Calculations on AuBaBi in P6_3/mmc, hexagonal with r2SCAN yield a mean atomic volume of 33.1 Å3/atom. When it is measured, the volume is 31.84 Å³/atom (diffraction).
With PBE, we obtain for NbSi4Ta3 in Pmm2, orthorhombic (fixed ZrTa3Si4 cell) a density of states within about 0.2 eV of the Fermi energy of 0.407 states/eV per atom.
With PBE+D3(BJ), we obtain for Mo3S5Se3W in P3m1, trigonal a formation energy from the elements of -0.87 eV atom⁻¹.
With PBE+D3(BJ), we obtain for Mo2S3Se in P2_1/m, monoclinic (+1.5% [010] uniaxial strain) a maximum distance from Se to its first-shell neighbors of 2.528 Å and an avg. transverse strain εT of -0.279 %.
Calculations on HfPd2Se2Te4 in P3m1, trigonal (+0.8% (0001) biaxial strain) with PBE+D3(BJ) yield a length of lattice vector a of 3.925 Å, a lattice constant c of 16.25 Å, a calculated density of 8.116 g cm⁻³, a mean NN distance of 2.696 Å, a smallest first-neighbour distance of hafnium of 2.874 Å and a maximum distance from Hf to its first-shell neighbors of 2.883 Å.
Calculations on Co2IrNi in R-3m, rhombohedral with PET-OMat-S (machine-learned potential) (remark: not the ground state) yield a formation energy from the elements of 0.07 eV atom⁻¹.
With PBE0, we obtain for CuPt-ordered AsIn2P a calculated band-gap energy of 1.49 eV.
With MACE-MPA-0 (machine-learned potential), we obtain for Mg3STe2 in I-4m2 a B0 of 42 GPa.
With LDA, we obtain for AlAs4Ga2In in Cm, monoclinic (+1.5% [001] uniaxial strain) a mean atomic volume of 23.6 Å3/atom.
With r2SCAN, we obtain for Fe2Ni3Pt2 in I4/mmm, tetragonal a net magnetization of 1.27 μB/atom.
With PBE, we obtain for Hf2KO6Sc in C2/m, monoclinic (remark: doubtful) a directionally averaged hole effective mass (harmonic mean) of 2.697 m0.
Calculations on BaBiCo2Sb in P4/nmm, tetragonal with PBE yield a length of lattice vector a of 4.659 Å and a lattice constant c of 10.52 Å.
Calculations on WAg in Pm-3m (at 8 GPa) with MACE-MPA-0 (machine-learned potential) (remark: without LO-TO splitting) yield a maximum zone-center phonon frequency (no LO-TO splitting) of 169 cm-1.
Calculations on Bi2CaMg2 in P-3m1, trigonal (+1% strain along [1-100], no Poisson relaxation) with PET-OMat-S (machine-learned potential) yield a lowest optical phonon frequency at Γ (imaginary shown as negative) of 51.58 cm-1.
With AM05, we obtain for NRuW in I-4m2, tetragonal a density of states within about 0.2 eV of the Fermi energy of 0.744 states/eV per atom.
With PET-OMat-S (machine-learned potential), we obtain for SiSn in Imm2 (+2% uniaxial strain along [100]) a mean atomic volume of 28.1 Å3/atom.